First-principles data

triclinic Ni5Si3 (P-1) / DFT-r2SCAN / computed band gap: 0.00 eV
inverse spinel cadmium stannate (P4_122) / DFT-HSE06 / computed band gap: 2.15 eV
BaTa2O6 (P4/mmm) / DFT-HSE06 / computed band gap: 3.66 eV [measured: BaTa2O6 (orthorhombic): band gap 4.1 eV]
LiCu3 (Pmmn) / DFT-r2SCAN / computed band gap: 0.00 eV
Bi8Ga14HfRuO36 (P2) / r²SCANh / computed band gap: 1.67 eV
Rb3NbTeS3 (Pnma) / DFT-HSE06 / computed band gap: 2.93 eV
Ca5Y2O8 (Immm) / DFT-r2SCAN / computed band gap: 3.63 eV
Y8AuSc7O16(O2)8 (Cm) / DFT-r2SCAN / computed band gap: 1.56 eV
tetragonal Y4Se5 (I4/m) / DFT-r2SCAN / computed band gap: 0.00 eV
rhombohedral LaMgNTe (R3m) / HSE06+D3 / computed band gap: 3.03 eV
monoclinic palladium selenite (PdSeO3) (P2_1/m) / DFT-HSE06 / computed band gap: 2.84 eV [measured: PdSeO3 (P21/m): optical gap 2.71 eV (nanostructure, 2 layers, UV-vis absorption)]
rhombohedral Li6Sr2PbO6 (R-3) / DFT-r2SCAN / computed band gap: 3.62 eV
tetragonal Ca4PbO5 (I4/m) / DD-r²SCANH with spin-orbit coupling / computed band gap: 3.42 eV
hexagonal Cs5YV2O8Te (P6_3/mmc) / DFT-r2SCAN / computed band gap: 0.07 eV
monoclinic Al2H6B3C3P5O20 (P2_1) / HSEsol / computed band gap: 6.72 eV
monoclinic AlIrTa2O8 (P2) / DFT-HSE06 / computed band gap: 2.90 eV